First-principles data

crystal	space group	system	theory	remark	calculated energy gap [eV]	measured
GaRu$_3$ (0001)	P6$_3$/mmc	6.5 Å thick layer	RPBE	-	0.0	-
ordered Sc$_{0.75}$Al$_{0.25}$N	Pmmm	-	GW (G₀W₀@PBE)	-	1.2	-
CdMg$_2$O$_3$ (10-10)	P-3m1	10.6 Å thick layer	DFT-LDA	-	0.0	-
SC16 aluminum arsenide (001)	-	13.9 Å thick layer	r2SCAN meta-GGA	-	1.5	bulk AlAs (F-43m): band gap 2.16 eV
ZnHgCdTe$_3$ (010)	Imm2	6.9 Å thick layer	HSE06@PBE	-	1.8	-
Sn$_2$Ge$_3$SeTe$_4$ (010)	Cm	4.2 Å thick layer	HSE06 hybrid DFT	doubtful: the k-mesh, or the interpolation on it, may be too coarse	1.1	-
SnSSe	P3m1	2D slab, 1-layer	DFT-LDA	-	0.9	SnSSe (alloy, P-3m1): band gap 1.59 eV (nanostructure, diffuse reflectance)
SrNaAs (10-10)	P-62m	20.2 Å thick layer	GGA-PBEsol	-	0.5	-
In2NAs	R3m	(11-20) surface, 5.8 Å film	DFT-LDA	-	0.2	-
YLuO$_3$	C2/m	-	GGA-PBE	-	4.1	-
WSeTe	P-3m1	2D slab, 1-layer	r2SCAN meta-GGA	-	1.5	-
MgBaGe	-	(100)-oriented slab, with a thickness of about 12 Å	GGA-PBE	-	0.0	-
TiTaSi4	F222	(110) surface, 8.3 Å film	AM05	-	0.0	-
bcc iron (001)	-	8.5 Å thick layer	DFT-LDA	-	0.0	bulk Fe (Im-3m): band gap 0 eV (a metal, no gap)
Al$_2$YN$_3$ (100)	P2$_1$/m	5.6 Å thick layer	AM05	-	0.0	-
rhombohedral molybdenum disulfide	-	2D slab, 1-layer	HSE06 hybrid DFT	doubtful: the step to a band edge, which was taken from another method's bands, may not hold here	2.4	-
ferroelectric sodium nitrite (100)	-	5.3 Å thick layer	GGA-PBEsol	-	2.2	bulk NaNO2 (Imm2): optical gap 3.14 eV (single crystal, 298 K, approximate, optical absorption edge)
half-Heusler lithium zinc nitride (110)	-	8.6 Å thick layer	HSE06@PBE	-	1.7	bulk LiZnN (F-43m): band gap 1.91 eV (at an unstated temperature)
Al$_2$CuCo	-	(110)-oriented slab, about 10 Å thick, with nickel in place of the outermost aluminum	r2SCAN meta-GGA	-	0.0	-
ordered Ga$_{0.2}$Al$_{0.8}$Sb (100)	Imm2	4.4 Å thick layer	r2SCAN meta-GGA	-	1.6	Ga0.2Al0.8Sb (alloy, F-43m): band gap 1.49 eV (300 K, cast ingot, p-type 8.6e17 to 2.8e18 cm-3, optical)
Ta$_2$Se$_5$	Pmmn	2D slab, 1-layer	PBE+D3(BJ)	-	0.8	-
Hf3ZrSe4Te4	Cm	-	rSCAN	-	0.0	-
ZnSn$_2$O$_3$ (100)	C2/m	8.9 Å thick layer	HSE06@PBE	-	2.7	-
Ga$_2$In$_3$As$_3$Sb$_2$ (11-20)	R3m	8.6 Å thick layer	HSE06 hybrid DFT	-	1.4	-